First-principles data

Compound, Symmetry, System, Functional, Remark, Result, observed
PtNi2Ge4, R-3m, under biaxial strain of -1.2% in the (0001) plane, LDA, -, mean density of states in a window of roughly ±0.2 eV centred on EF 0.331 states/eV per atom; energy difference ΔE with respect to the unstrained lattice 3.965 meV/atom; mean in-plane stress (negative in compression) -3.650 GPa, -
Y2NiAl4Si2, I4/mmm, -, MACE-MPA-0 (machine-learned potential), -, "C44 58.45 GPa; Poisson's ratio (Voigt–Reuss–Hill average) 0.234; isotropic aggregate VP 6.524 km s⁻¹; speed of sound (shear waves, polycrystal) 3.844 km s⁻¹; Debye temperature ΘD from the average sound velocity 482.6 K", -
SnO, I4/m, -, r2SCAN+rVV10, -, cell volume per atom 21 Å^3/atom, SnO (P4/nmm): volume 17.46 Å³/atom (diffraction)
β-CrPO4, -, opposite spins on successive (110) layers, optB88-vdW, -, net magnetic moment μ 0.0 Bohr magnetons per atom, -
wolframite-type ScTaO4, P2/c, -, HSE06, -, calculated bandgap 5.8 eV, -
C4H9NO4Se, Pc, under 4 GPa, HSE06+D3, -, cell volume per atom 8 Å^3/atom, -
BiAs2InSe2Te4, Pm, "under biaxial strain of +3% in the (001) plane, other dimensions fixed", r2SCAN+rVV10, -, energy difference ΔE with respect to the unstrained lattice 13.87 meV/atom; mean in-plane stress (negative in compression) 2.361 GPa, -
W3MoO12, Pmmm, -0.8% biaxial strain in the (010) plane, HSE06@PBE, -, calculated smallest direct gap 1.960 eV, -
Sc3In3HfSe8, R-3m, -, BEEF-vdW, -, "C13 16.77 GPa; C33 57.98 GPa; C44 17.90 GPa; Poisson's ratio (Voigt–Reuss–Hill average) 0.236; isotropic aggregate VP 3.516 km s⁻¹; speed of sound (shear waves, polycrystal) 2.067 km s⁻¹", -
YZrSbO6, P-31m, -, vdW-DF-cx, doubtful: it includes the strain energy of another functional's geometry, ΔE relative to the P312 configuration -5.866 meV/atom, -
SrCuSn2Ge, I4mm, -, PBEsol, without LO-TO splitting, highest phonon wavenumber at q = 0 (without LO–TO splitting) 222 1/cm, -
InGaN2, R3m, "+1.2% shear, axes [11-20] and [1-100]", r2SCAN, -, calculated bandgap 0.5 eV, "In0.5Ga0.5N (alloy, wurtzite, P63mc): band gap 1.75 eV (film, 295 K, optical absorption)"